Calculated properties

When Pb4SnSTe4 (C2/m) is calculated with DFT (PBEsol), the calculated largest spacing between adjacent energy levels near the Fermi level is 0.284 eV and the calculated highest occupied to lowest unoccupied eigenvalue gap is 0.284 eV.
When C substituting for As (site 2 of 5) in Ga4Al2As5Sb (P1) (1 in 10) is calculated with HSE06 hybrid DFT, the calculated largest spacing between adjacent energy levels near the Fermi level is 0.820 eV and the calculated highest occupied to lowest unoccupied eigenvalue gap is 0.000 eV.
When an In substitutional on vanadium (4-fold site) in VSc₂O₅ (I-4) (1 of 5 replaced) is calculated with HSE06 hybrid DFT (remark: doubtful), the calculated largest spacing between adjacent energy levels near the Fermi level is 2.067 eV.
We ran MGGAC on a neutral Rb self-interstitial in LaRbSiC₄N₈ (I-4) (periodic cell with 30 atoms) and found that its calculated largest spacing between adjacent energy levels near the Fermi level is 4.834 eV and its calculated highest occupied to lowest unoccupied eigenvalue gap is 0.000 eV.
We ran DFT (PBEsol) on a neutral F vacancy defect in NiK₂F₆ (Fm-3m) (periodic cell with 36 atoms) (remark: doubtful) and found that its calculated largest spacing between adjacent energy levels near the Fermi level is 0.661 eV.
We ran HSE06 hybrid DFT on Th₉Li₁₈As₁₆Se₂ (R3m) (distant dopant pair) and found that its calculated largest spacing between adjacent energy levels near the Fermi level is 1.451 eV and its calculated highest occupied to lowest unoccupied eigenvalue gap is 0.000 eV.
We ran r2SCAN+D3(BJ)-ATM on an As substitutional on Se (3-fold site) in Sb₂SeTe₂ (P-1) (1 of 6 replaced) and found that its calculated largest spacing between adjacent energy levels near the Fermi level is 0.270 eV and its calculated highest occupied to lowest unoccupied eigenvalue gap is 0.000 eV. Experimentally, undoped Sb2SeTe2 (alloy, R-3m) has a band gap of 0.38 eV (4.2 K, infrared transmission).
We ran HISS on a neutral S self-interstitial in Ga₂MnS₂Se₂ (P1) (periodic cell with 35 atoms) and found that its calculated largest spacing between adjacent energy levels near the Fermi level is 2.884 eV, its calculated highest occupied to lowest unoccupied eigenvalue gap is 2.884 eV, its M_tot per cell is 25 Bohr magnetons and its maximum spin magnetic moment on a single atom is 4.567 Bohr magnetons.
When a neutral Cd-on-Sn antisite in SnCd₂O₄ (C2/m) (periodic cell with 28 atoms) is calculated with DD-PBE0 (remark: doubtful: the moment doesn't fit the electron count, so bands are partly filled on this k-mesh), the calculated largest spacing between adjacent energy levels near the Fermi level is 1.181 eV, the calculated highest occupied to lowest unoccupied eigenvalue gap is 0.000 eV, the M_tot per cell is 1 Bohr magnetons and the maximum spin magnetic moment on a single atom is 0.154 Bohr magnetons.
When a Ge substitutional on Si (site 2 of 2) in Hf₃Si₃N₈ (C2) (1 of 6 replaced) is calculated with DFT (PBEsol), the calculated largest spacing between adjacent energy levels near the Fermi level is 1.735 eV and the calculated highest occupied to lowest unoccupied eigenvalue gap is 1.735 eV.
When a Mn substitutional on In in VInO₄-V (1 of 4 replaced) is calculated with HSE06 hybrid DFT, the calculated largest spacing between adjacent energy levels near the Fermi level is 1.978 eV, the calculated highest occupied to lowest unoccupied eigenvalue gap is 1.978 eV, the M_tot per cell is 4 Bohr magnetons and the maximum spin magnetic moment on a single atom is 3.523 Bohr magnetons.
We ran PBEsol0 on a neutral Mg interstitial in MgZn3SeTe3 (Pmm2) (32-atom cell) and found that its calculated largest spacing between adjacent energy levels near the Fermi level is 1.873 eV and its calculated highest occupied to lowest unoccupied eigenvalue gap is 1.873 eV.
We ran DD-RSH-CAM on Föppl-structure LiO and found that its calculated largest spacing between adjacent energy levels near the Fermi level is 7.453 eV and its calculated highest occupied to lowest unoccupied eigenvalue gap is 7.453 eV. Measurements on it find an optical gap of 3.0 eV (powder, 295 K, UV/Vis diffuse reflectance).
When a Zn substitutional on Tl (3-fold site) in Tl₂LaP₂S₇ (C2/m) (x_Zn = 12.5%) is calculated with HSE06 hybrid DFT, the calculated largest spacing between adjacent energy levels near the Fermi level is 2.663 eV and the calculated highest occupied to lowest unoccupied eigenvalue gap is 0.000 eV.
When AlCuCoTa (F-43m) is calculated with PBEsol0, the calculated largest spacing between adjacent energy levels near the Fermi level is 1.075 eV and the calculated highest occupied to lowest unoccupied eigenvalue gap is 1.075 eV.
We ran r2SCAN0 on a vanadium substitutional on Cd (site 3 of 4) in Hg₃Cd₄Te₇ (C2) (1 of 8 replaced) and found that its calculated largest spacing between adjacent energy levels near the Fermi level is 1.253 eV, its calculated highest occupied to lowest unoccupied eigenvalue gap is 1.253 eV, its M_tot per cell is 3 Bohr magnetons and its maximum spin magnetic moment on a single atom is 2.713 Bohr magnetons.